Simulation summary

With DFT (PBEsol), we obtain for Sn3S2Te in P-3m1 (remark: doubtful: it includes the strain energy of another functional's geometry) an enthalpy of formation of -0.4 eV/atom.

With DFT (PBEsol), we obtain for epsilon-Ti2N in P42/mnm an enthalpy of formation of -1.5 eV/atom. Measurements on it find a formation enthalpy of -397.4 kJ/mol (handbook value quoted as experimental).

With PBE+U, we obtain for Cr₃Te₂O₁₀ in P-1 an enthalpy of formation of -1.8 eV/atom.

With MACE-MPA-0 (machine-learned potential), we obtain for CdI2-type HfSe₂ (remark: doubtful: it includes the strain energy of another functional's geometry) an enthalpy of formation of -1.3 eV/atom.

Calculations on ZnPb₃ intermetallic in P6₃/mmc with DFT-LDA yield an enthalpy of formation of 0.2 eV/atom.

With DFT (PBEsol), we obtain for a freestanding sheet of lanthanum iodide LaI₂ an enthalpy of formation of -1.7 eV/atom.

With AM05, we obtain for tetragonal BaPbO3 in I4/mcm (remark: doubtful: it includes the strain energy of another functional's geometry) an enthalpy of formation of -1.7 eV/atom.

Calculations on NbSnS4 in P3m1 with PBE+D3(BJ) yield an enthalpy of formation of -0.8 eV/atom.

Calculations on In₅NP₃As in Cc (Cc ordering, 47% unlike pairs) with DFT (PBE) yield an enthalpy of formation of -0.1 eV/atom.

Calculations on Li₂PdAl intermetallic in F-43m with vdW-DF yield an enthalpy of formation of -0.6 eV/atom.

With DFT-LDA, we obtain for the tantalum platinum selenide TaPtSe₄ in P2/m an enthalpy of formation of -0.4 eV/atom.

Calculations on Y₂ScAsN₄ in Pmm2 with PET-OMat-S (machine-learned potential) yield an enthalpy of formation of -1.0 eV/atom.